MgCd7S8 in P3m1 by PET-OMat-S (machine-learned potential) -> GH 17.63 GPa, modulus of elasticity (Hill average) 47.63 GPa, elastic stiffness constant C11 77.99 GPa, elastic stiffness constant C12 44.24 GPa, elastic stiffness constant C13 37.31 GPa, elastic stiffness constant C33 85.43 GPa
Fe2Ni3Pt in No. 123 by DFT (PBEsol) -> V/N 11.6 Å³ per atom
W2S in No. 129 by GFN1-xTB (tight binding) (remark: doubtful: it relaxed to a cell whose proportions differ from the given one's by over 8%; without LO-TO splitting) -> maximum zone-center phonon frequency (no LO-TO splitting) 259 cm-1
V4ZnC2S in P-6m2 by r2SCAN meta-GGA -> lattice constant a 3.015 Å, lattice parameter c 11.72 Å, D_calc 5.855 g/cc, mean NN distance 2.158 Å
potassium metagallate in No. 122 by DFT-LDA -> mh* (harmonic average over directions) 1.691 m0, GH 29.45 GPa, modulus of elasticity (Hill average) 78.24 GPa, elastic stiffness constant C11 173.1 GPa, elastic stiffness constant C12 55.97 GPa
HfNb2VN4 in P3m1 by r2SCAN meta-GGA -> electron-phonon resistivity at 300 K 39.5 μΩ·cm
ScAgCuZn in No. 216 by DFT (PBEsol) -> DOS near EF (about ±0.2 eV) 0.597 states/eV per atom, Fermi velocity averaged over the Fermi surface 5.175 10⁵ m/s, GH 24.09 GPa, modulus of elasticity (Hill average) 67.26 GPa, elastic stiffness constant C11 122.9 GPa, elastic stiffness constant C12 99.94 GPa
RbLi2PBr6 in No. 148 by SCAN+rVV10 (remark: doubtful) -> CBM effective mass 1.92 m0
BaSrCaFeSe6 in No. 216 by mBEEF -> net magnetization 0.36 Bohr magnetons per atom
Na2InGaSe4 in No. 121 by r²SCAN+D3(BJ)-ATM+SOC -> enthalpy of formation -0.96 eV per atom
YAgSn in No. 187 by optB86b-vdW -> V/N 23.3 Å³ per atom
Zn2P2Se5S in No. 1 by HSE06+D3 -> D_calc 4.530 g/cc, mean NN distance 2.234 Å, lattice constant a 6.194 Å, b lattice parameter 6.231 Å, lattice parameter c 7.641 Å, mean nearest-neighbour distance of S 2.017 Å
AgNi4Sn in No. 216 by r2SCAN meta-GGA -> DOS near EF (about ±0.2 eV) 1.029 states/eV per atom, GH 41.74 GPa, modulus of elasticity (Hill average) 115.4 GPa, elastic stiffness constant C11 209.8 GPa, elastic stiffness constant C12 139.8 GPa, elastic stiffness constant C44 46.99 GPa
Bi2LuO4F in No. 12 by r2SCAN meta-GGA (remark: without LO-TO splitting) -> maximum zone-center phonon frequency (no LO-TO splitting) 537 cm-1
MgPb4Se2Te3 in R3m by DFT-LDA -> calculated direct band gap 0.934 eV
6H-SiC in P63mc by DFT-LDA -> min. optical phonon freq. at Γ (imag. as negative) 145.2 cm-1
ZrSi2O6 in No. 162 by rigid-ion Morse (force field) -> GH 145.0 GPa, modulus of elasticity (Hill average) 371.4 GPa, elastic stiffness constant C11 509.8 GPa, elastic stiffness constant C12 198.8 GPa, elastic stiffness constant C13 174.8 GPa, elastic stiffness constant C33 439.5 GPa
Li2BaSe2 in No. 164 by DFT (PBEsol) -> min. optical phonon freq. at Γ (imag. as negative) 95.39 cm-1, one-third of the trace of the high-frequency dielectric tensor 5.096, Tr(κL)/3 at 300 K 4.685 W/(m K), lattice thermal conductivity perpendicular to the c axis at 300 K 4.551 W/(m K), lattice thermal conductivity (κxx + κyy + κzz)/3 at 300 K with one isotope per element 4.821 W/(m K), directionally averaged long-wavelength refractive index 2.257
Hg3As2I2 in No. 12, at 3 GPa by r²SCAN+D3(BJ) -> V/N 28.3 Å³ per atom
B31 nickel monosilicide, +2% biaxial strain in the (100) plane by HSE06 hybrid DFT -> V/N 12.0 Å³ per atom [lab value: unstrained NiSi (Pnma): volume 12.15 Å³/atom (diffraction)]
Zr2AuGa in No. 65 by r²SCAN+rVV10 -> enthalpy of formation -0.58 eV per atom
MgCd3B8 in No. 191 by vdW-DF-cx -> DOS near EF (about ±0.4 eV) 0.223 states/eV per atom
rutile iridium oxide, +3% uniaxial strain along [001] by DFT (PBEsol) -> ρab (phonon-limited, 300 K) 7.191 μΩ·cm, c-axis ρe-ph at 300 K 10.89 μΩ·cm, electron-phonon coupling constant λ 0.152, electronic mean free path at T = 300 K 16.25 nm [lab value: unstrained IrO2 (rutile, P42/mnm): resistivity 28 μΩ cm (single crystal, in the basal plane, 300 K, resistivity), resistivity 49 μΩ cm (single crystal, along c, 300 K, resistivity)]
MnZn3Te4 in P-42m, -1.6% biaxial strain in the (110) plane by r2SCAN meta-GGA -> largest normal-mode wavenumber at the simulation cell's Brillouin-zone center 213.2 cm-1, maximum spin magnetic moment on a single atom 4.451 μB, energy relative to the unstrained structure 4.061 meV per atom, mean in-plane normal stress in the tension-positive convention -1.390 GPa